Computed values

## arsenious oxide (P21), two-dimensional crystal, number of layers: 2
r2SCAN-L results
ionization potential: 6.02 eV

## C8Hf2Mo3Ta3 (P1), neutral vacancy on the Mo sublattice (VMo) (site 1 of 3), supercell size: 32 atoms
DFT-r2SCAN results
mean outward shift of the defect site's first shell of neighbours: 0.011 Å

## Hf3S5Se5Ta2 (P3m1), I dopant on a S site (IS) (site 1 of 5), 1 out of 15
r2SCAN+D3(BJ) results
lattice constant a: 3.608 Å
lattice constant c: 30.54 Å
mean distance from the doped site to its 3 nearest neighbours: 2.975 Å
change in volume per atom: 2.102 %

## PtZnCo7 (Imm2)
DFT-r2SCAN results
density of states within about 0.4 eV of the Fermi level: 0.787 states/eV per atom
spin polarisation near the Fermi level: -68.13 %
largest spin moment on one atom: 1.880 μB

## Sn3Si5 (Pm), neutral O interstitial, 32-atom cell, Sn-rich
DFT-r2SCAN results
formation energy: -2.90 eV

## BrHSTl2 (P21/m)
DFT-r2SCAN results
hole mass (harmonic mean over directions): 0.827 m_e

## Ga3InSe4 (P2/m), two-dimensional crystal, number of layers: 2
r2SCAN+D3(BJ) results
electron affinity: 3.90 eV

## Li3Cu2O4 (C2/m)
DFT-PBEsol results
lattice constant a: 9.914 Å
lattice constant b: 2.764 Å
lattice constant c: 7.165 Å
density: 4.041 g/cm³
mean distance to the nearest neighbour: 1.902 Å
β of the conventional cell: 117.5 °
experiment: a = 9.946, b = 2.778, c = 7.26 Å (powder, diffraction, on the paper's own axes)

## AcLaRb2S4 (P2/m), Sb dopant on a S site (SbS) (next to 2 Ac, 1 La and 3 Rb), 1 out of 16
r2SCAN+D4 results
substitution energy: 4.04 eV

## Ge2MoSi4W2(110) slab (I4mm), 9.1 Å thin film
DFT-r2SCAN results
surface energy: 2.17 J/m2

## MgTiZn2 (P4/mmm), Hg dopant on a Zn site (HgZn), 1 out of 16
GAM results
remark: doubtful: it includes the strain energy of another functional's geometry
substitution energy: 0.81 eV

## CuGa2V (P4/mmm), neutral vacancy on the Ga sublattice (v_Ga), supercell size: 32 atoms
DFT-HSE06 results
density of states within about 0.4 eV of the Fermi level: 0.301 states/eV per atom

## GePtSn(110) slab (F-43m), 11.0 Å thin film
DFT-PBEsol results
surface energy: 0.79 J/m2

## Ta3Nb3W4Mo2 (I4/mmm)
N12 results
volume: 16.5 Å³/atom

## MoNi2Zn, (110) film, about 7 Å thick, with W for the outermost Mo
HISS results
work function: 4.42 eV

## AsGa4NP2(11-20) slab (P3m1), 5.6 Å thin film
DFT-HSE06 results
calculated band gap: 1.73 eV